| crystal | symmetry | case | theory | remark | result | observed |
|---|---|---|---|---|---|---|
| Li5AsO | F-43m | - | MACE-MPA-0 (machine-learned potential) | - | V/N 16.0 Å³ per atom | - |
| tetragonal SrHfO3 | I4/mcm | - | PBE0 | - | computed smallest valence-to-conduction band gap at the same k-point 6.522 eV | SrHfO3 (Pnma): band gap 6.1 eV (film, spectroscopic ellipsometry) |
| FeB-type TiSi | Pnma, orthorhombic | -1.5% uniaxial strain along [010] | r2SCAN | - | lowest q = 0 optical phonon frequency ν_opt (minus sign if imaginary) 172.3 cm^-1 | - |
| Ni3Te2 | P21/m | +1% biaxial strain in the (001) plane, other dimensions held | PBEsol | - | N(E) within ~0.2 eV of EF 0.828 states/eV per atom; E_strain 1.902 meV/atom; mean in-plane normal stress in the tension-positive convention 2.038 GPa | - |
| hexagonal CsBa2AsCl2 | P-6m2, hexagonal | - | PBE | doubtful | harmonic mean of the directional hole effective masses 1.365 m0 | - |
| orthorhombic W3MoSe8 | Pmm2, orthorhombic | +0.75% biaxial strain in the (010) plane | HSEsol | - | computed smallest valence-to-conduction band gap at the same k-point 1.645 eV | - |
| hexagonal WReS4 | P-6m2, hexagonal | - | r2SCAN | - | N(E) within ~0.2 eV of EF 0.574 states/eV per atom | - |
| orthorhombic ZrS2 | Pca21, orthorhombic | - | GFN1-xTB (tight binding) | - | V/N 20.4 Å³ per atom | - |